With WC, we obtain for Pb2Sn2S2SeTe (Pm) (superlattice, 2/2 stacking) a theoretical E_gap of 0.00 eV.
Calculations on NbTaNa2O6 (R3) with HSE06@PBE yield a theoretical E_gap of 4.70 eV.
With MACE-MPA-0 (machine-learned potential), we obtain for tetragonal TiPbO3 (P4mm) a formation enthalpy of -2.48 eV per atom. As measured, it has a formation enthalpy of -1198.7 kJ/mol (macedonite, 298.15 K).
With SCAN, we obtain for PdAuSn8 (C222) (remark: doubtful: it includes the strain energy of another functional's geometry) a formation enthalpy of -0.11 eV per atom.
Calculations on LiInO (P4/mmm) with DFT (PBE) yield a density of states within about 0.4 eV of the Fermi energy of 0.173 states/eV per atom.
Calculations on half-Heusler SnCuMg with SCAN yield a mean atomic volume of 19.4 Å³/atom. Experimentally, it has a volume of 20.09 Å³/atom (diffraction).
Calculations on Cu2NiCo (P4mm) with PET-OMat-S (machine-learned potential) yield a VRH shear modulus G of 69.57 GPa, a Young's modulus E in the Hill approximation of 183.2 GPa, a stiffness matrix element C11 of 289.1 GPa, a stiffness matrix element C12 of 74.89 GPa, a stiffness matrix element C13 of 138.3 GPa and a stiffness matrix element C33 of 215.5 GPa.
Calculations on a nanosheet of HfSe2 (2L, parallel, top-layer Se over bottom-layer Hf) with DFT (PBE) yield an electron affinity χ of 5.06 eV.
Calculations on Sr2SeS (P4/nmm) (4 + 4 superlattice) with PET-MAD-S 1.6+D3(BJ) (machine-learned potential) yield a mean atomic volume of 28.7 Å³/atom.
With DFT (PBEsol), we obtain for Pt3Co3MoFe (P-4m2) (superlattice, 1/1 stacking) a net magnetic moment μ of 0.92 μ_B/atom.
With DFT (PBEsol), we obtain for WNbCN (Pmm2) a density of states within about 0.4 eV of the Fermi energy of 0.153 states/eV per atom.
Calculations on NiCu (P4/mmm) (superlattice, 3/3 stacking) with MEAM (force field) yield a mean atomic volume of 11.3 Å³/atom.
With r²SCAN+rVV10, we obtain for a nanosheet of Bi2Se3 an electron affinity χ of 4.97 eV.
Calculations on Ga2AsP (P-4m2) with PBE+D3 yield a direction-averaged hole mass m_h (harmonic mean) of 0.129 m₀.
With PET-OMat-S (machine-learned potential), we obtain for CaSr (Pmmm) (superlattice, 3/3 stacking) a mean atomic volume of 48.2 Å³/atom.
With DFT (PBE), we obtain for zinc-blende GaP (F-43m) a mean atomic volume of 20.9 Å³/atom. In the lab, GaP (F-43m) shows a volume of 20.24 Å³/atom (diffraction).
With DFT (PBE), we obtain for Al2NP (R3m) a formation enthalpy of -0.65 eV per atom.
With PBE+D3(BJ), we obtain for a sheet of InS (two layers, turned 180°, S over S) a theoretical E_gap of 1.52 eV.
With DFT (PBEsol), we obtain for ZnMgO2 (Pmc21) a formation enthalpy of -2.11 eV per atom.
With DFT (PBEsol), we obtain for RuPtNi2Ge4 (Pm) a Ge–neighbour distance averaged over the 6 closest atoms of 2.481 Å.
Calculations on L10 PtPd (P4/mmm) (superlattice, 1/1 stacking) with DFT (PBEsol) yield a mean atomic volume of 14.7 Å³/atom.
Calculations on Cu2Pt2RuCoTi2 (Pmmm) (superlattice, 1/1 stacking) with DFT (PBE) (remark: doubtful: it includes the strain energy of another functional's geometry) yield a formation enthalpy of -0.47 eV per atom.
Calculations on BiInCuPd (P3m1) with r²SCAN+rVV10 yield a mean atomic volume of 20.3 Å³/atom.
With r²SCAN+D3(BJ), we obtain for a nanosheet of ScSbTe3 a unit-cell edge length a of 4.207 Å, a mean distance to the closest neighbouring atom of 2.934 Å and a vertical height h between the lowest and highest atoms of 7.097 Å.
Calculations on CdHgZn2S2Se2 (P3m1) (3 + 3 superlattice) with DFT (r2SCAN) yield a direction-averaged hole mass m_h (harmonic mean) of 0.373 m₀.
With hybrid DFT (HSE06), we obtain for a sheet of MoSe2 (two layers, turned 180°, Se over Se) a theoretical lowest direct band-gap energy E_dir of 2.150 eV.
With DFT (r2SCAN), we obtain for VNbTa4N6 (P-6) (superlattice, 2/2 stacking) (remark: doubtful: it includes the strain energy of another functional's geometry) a formation enthalpy of -1.28 eV per atom.
Calculations on Pb2CSi (P-4m2) with DFT (LDA) yield a density of states within about 0.4 eV of the Fermi energy of 0.250 states/eV per atom.
With DFT (LDA), we obtain for a nanosheet of Bi2MnTe4 (two monolayers stacked with a 180° twist, tellurium above bismuth) (remark: doubtful) an IP of 4.77 eV.
Calculations on Ge4SSe3 (Pm) with GLLB-SC yield a direction-averaged hole mass m_h (harmonic mean) of 0.607 m₀.
Calculations on a nanosheet of ZrSSe (two monolayers stacked with a 180° twist, sulfur above selenium) with DFT (LDA) yield a bilayer binding energy of 0.116 J m-2.
Calculations on W2NbTaGe2Si6 (Pm) (superlattice, 1/1 stacking) with MS2 (remark: doubtful: it includes the strain energy of another functional's geometry) yield a formation enthalpy of -0.24 eV per atom.